First-principles data

According to r²SCAN, HfSiC2 [P63mc] has a lowest q = 0 optical phonon frequency ν$_{opt}$ (minus sign if imaginary) of 51.17 cm-1. According to GGA-PBEsol, ordered Ta$_{0.5}$Nb$_{0.5}$P [#44] (+1% uniaxial deformation along [010], cell otherwise fixed) has a lowest q = 0 optical phonon frequency ν$_{opt}$ (minus sign if imaginary) of 159.9 cm-1. According to GGA-PBE, cubic perovskite PbSnO$_3$ (lattice fixed to that of CaSnO$_3$) has a lowest q = 0 optical phonon frequency ν$_{opt}$ (minus sign if imaginary) of -108.5 cm-1. According to GGA-PBEsol, ordered NaBr$_{0.75}$Cl$_{0.25}$ [#221] has a lowest q = 0 optical phonon frequency ν$_{opt}$ (minus sign if imaginary) of 54.37 cm-1, a mean high-frequency relative permittivity of 2.840, a direction-averaged n(0) of 1.685 and a Δn (n$_e$ − n$_o$) of 0.000. At the GGA-PBE level, ordered GaAs$_{0.5}$Sb$_{0.5}$ [#115] (lattice fixed to that of In$_2$AsSb) shows a lowest q = 0 optical phonon frequency ν$_{opt}$ (minus sign if imaginary) of 62.02 cm-1. At the MACE-MPA-0 (machine-learned potential) level, LaSn2TaO6 [C2/m] shows a lowest q = 0 optical phonon frequency ν$_{opt}$ (minus sign if imaginary) of -78.38 cm-1. At the GGA-PBEsol level, BiCuSeO [#129] (pressure: 2.5 GPa) shows a lowest q = 0 optical phonon frequency ν$_{opt}$ (minus sign if imaginary) of 59.90 cm-1. According to PET-OMAD-S+D3(BJ) (machine-learned potential), HfGeSi2O8 [Pm] has a lowest q = 0 optical phonon frequency ν$_{opt}$ (minus sign if imaginary) of 124.0 cm-1. According to MACE-MPA-0 (machine-learned potential), SrSnRhO$_4$ [#107] has a lowest q = 0 optical phonon frequency ν$_{opt}$ (minus sign if imaginary) of -129.9 cm-1. At the PET-OMAD-S (machine-learned potential) level, Ta3Nb3Pb2 [R32] shows a lowest q = 0 optical phonon frequency ν$_{opt}$ (minus sign if imaginary) of 58.05 cm-1. At the RPBE level, LiBaAs [P-6m2] (-1.2% biaxial strain in the (0001) plane) shows a lowest q = 0 optical phonon frequency ν$_{opt}$ (minus sign if imaginary) of 75.27 cm-1. At the PET-MAD-S 1.6 (machine-learned potential) level, ZrMoN2 [P-6m2] shows a lowest q = 0 optical phonon frequency ν$_{opt}$ (minus sign if imaginary) of 147.6 cm-1. At the PET-MAD-S 1.6 (machine-learned potential) level, InB$_2$Sb$_3$ [#44] shows a lowest q = 0 optical phonon frequency ν$_{opt}$ (minus sign if imaginary) of 64.15 cm-1. According to r²SCAN, Al$_3$As$_2$Sb [#156] (-0.5% biaxial strain parallel to (0001)) has a lowest q = 0 optical phonon frequency ν$_{opt}$ (minus sign if imaginary) of 39.46 cm-1. At the GGA-PBE level, ordered Si$_{0.5}$Ge$_{0.5}$ [#156] (pressure: 1 GPa) shows a lowest q = 0 optical phonon frequency ν$_{opt}$ (minus sign if imaginary) of 56.35 cm-1. At the GGA-PBE level, ordered Sc$_{0.5}$In$_{0.5}$N [#12] shows a lowest q = 0 optical phonon frequency ν$_{opt}$ (minus sign if imaginary) of 119.1 cm-1. According to GGA-PBE, BaSi2 [P6/mmm] (at 0.5 GPa) has a lowest q = 0 optical phonon frequency ν$_{opt}$ (minus sign if imaginary) of -48.72 cm-1. According to DFT-LDA, a two-dimensional crystal of Sb$_2$Te$_3$ (ε = +1.6% along the shortest lattice translation, zero transverse strain) has a lowest q = 0 optical phonon frequency ν$_{opt}$ (minus sign if imaginary) of 50.05 cm-1. According to GGA-PBEsol, L12 Ni$_3$Al has a lowest q = 0 optical phonon frequency ν$_{opt}$ (minus sign if imaginary) of 212.2 cm-1. At the SevenNet-0 (machine-learned potential) level, ZrSi$_2$C$_3$ [#156] shows a lowest q = 0 optical phonon frequency ν$_{opt}$ (minus sign if imaginary) of 36.36 cm-1. According to PBE+D3(BJ), BaPbPI [#25] has a lowest q = 0 optical phonon frequency ν$_{opt}$ (minus sign if imaginary) of -35.89 cm-1. At the GGA-PBEsol level, argutite (GeO$_2$) (pressure: 6 GPa) shows a lowest q = 0 optical phonon frequency ν$_{opt}$ (minus sign if imaginary) of 140.7 cm-1, a mean high-frequency relative permittivity of 4.285 and a direction-averaged n(0) of 2.070. In experiments on GeO2 (P42/mnm) at ambient pressure, the electronic permittivity is 4.1 (in the basal plane). In experiments on GeO2 (tetragonal, rutile, P42/mnm) at ambient pressure, the refractive index is 2.05. At the GGA-PBEsol level, δ-YH$_2$ [#225] shows a lowest q = 0 optical phonon frequency ν$_{opt}$ (minus sign if imaginary) of 947.5 cm-1. At the PET-OMat-S (machine-learned potential) level, RuCoNi$_2$Al$_4$ [#47] shows a lowest q = 0 optical phonon frequency ν$_{opt}$ (minus sign if imaginary) of 153.9 cm-1.